Calculated properties

## open-framework Si (Si24), Rh on a lattice site (RhSi) (site 3 of 3), 1/36 substitution
LDA results
remark: doubtful
M_tot per cell: 0.010 Bohr magnetons
largest atomic spin magnetic moment: 0.002 Bohr magnetons

## rutile HfO₂
r²SCAN+D3(BJ) results
volume: 12.5 Å3/atom
observed: HfO2 (P21/c): volume 11.53 Å³/atom (diffraction)

## orthorhombic CuPd₂Mg₅ (#55), Ca dopant on a Mg site (CaMg) (13-fold site), 1/20 substitution
r2SCAN results
unit-cell parameter a: 5.675 Å
b-axis lattice constant: 10.94 Å
cell parameter along the c axis: 4.473 Å
mean dopant-site bond length (CN = 13): 3.068 Å
per-atom volume change ΔV/V_0: 2.788 %

## orthorhombic GaYMgS₄ (#74)
M06 results
theoretical largest energy gap near the Fermi level: 2.199 eV
theoretical energy gap between occupied and unoccupied states: 2.199 eV

## tetragonal NiFeHf₆(100) surface (#139), 11.2 Å thin film
vdW-DF3-opt1 results
theoretical E_g: 0.00 eV

## tolbachite (CuCl₂)
rev-vdW-DF2 results
volume: 21.4 Å3/atom
observed: volume 21.92 Å³/atom (diffraction)

## triclinic Al₄GaInP₆ (#1)
r²SCAN+D3(BJ) results
theoretical E_g: 1.93 eV

## monoclinic SnHf₂GeO₈ (#10)
HSE06 results
theoretical largest energy gap near the Fermi level: 3.747 eV
theoretical energy gap between occupied and unoccupied states: 3.747 eV

## TaNbVW, (110) film, about 11 Å thick
HSE12s results
work function Φ: 4.84 eV

## monoclinic Sn₄Au₂Ni(001) surface (#12), 17.3 Å thin film
r²SCAN+rVV10 results
surface energy σ: 1.18 J/m²

## trigonal GaRaAs(112̄0) surface (#156), 10.9 Å thin film
HISS results
theoretical lowest direct bandgap: 0.838 eV

## cubic Tl₃Sr(111) surface (#221), 16.9 Å thin film
optB88-vdW results
remark: doubtful: it includes the strain energy of another functional's geometry
surface energy σ: 0.54 J/m²

## tetragonal CoTaZrSi₂ (#119)
PET-OMat-S (machine-learned potential) results
lowest q = 0 optical phonon frequency ν_opt (minus sign if imaginary): 95.67 cm⁻¹

## Ca2BiF (P21/c), (001) surface, 6.9 Å film
PBEsol results
ionisation energy: 3.48 eV

## AgCuIn2Bi2 (F222), neutral Ag vacancy, 36-atom cell
HSE06 results
density of states within about 0.4 eV of the Fermi energy: 0.353 states/eV per atom

## HfZr2PtTe8 (P3m1), Bi substituting for Te (site 3 of 8), 1 in 32
r²SCAN+D3(BJ)+SOC results
remark: doubtful: it includes the strain energy of another functional's geometry
ΔE_sub: 1.59 eV